Formula, Symmetry, Case, Functional, Cell volume per atom [Å³/atom], experiment
La2Mn2O3Se2, I4/mmm, -, r2SCAN, 18, -
tetragonal HfNi2Ge2, "I4/mmm, No. 139", -, r2SCAN, 14, -
tetragonal AlCuBe2Te4, "I-42m, No. 121", at 4.5 gigapascals, r2SCAN, 23, -
orthorhombic CoSr2O3, "Immm, No. 71", -, r2SCAN, 14, -
CuAu-ordered AlGaN2, "P-4m2, No. 115", at 7.5 gigapascals, r2SCAN, 11, -
Z-phase TaCrN, P4/nmm, -, r2SCAN+SOC, 11, -
tetragonal AlRh2Mo, "P4/mmm, No. 123", -, r2SCAN, 14, -
2H-SiGe, -, at 4 gigapascals, HSE06, 20, -
tetragonal GaLiS2, "I-42d, No. 122", -, PBEsol, 20, GaLiS2 (Pna21): volume 20.01 Å³/atom (diffraction)
tetragonal Al2Sc3N5, "I4/mmm, No. 139", -, PET-OMAD-S (machine-learned potential), 10, -
tetragonal Mg2CaH6, "P4/mmm, No. 123", -, HSE06, 12, -
cubic Mn4NbTi, "F-43m, No. 216", -, SevenNet-0 (machine-learned potential), 13, -
monoclinic AuKRbAs, "P21/m, No. 11", -2.25% (010) biaxial strain, r2SCAN, 31, -
tetragonal W3Ti, "P4/nmm, No. 129", -, HSE06, 16, -
rhombohedral Sb2S2Te, "R3m, No. 160", -, r2SCAN+rVV10, 27, -
orthorhombic RuMgO4, "Pnc2, No. 30", -0.8% (001) biaxial strain, r2SCAN-L, 10, -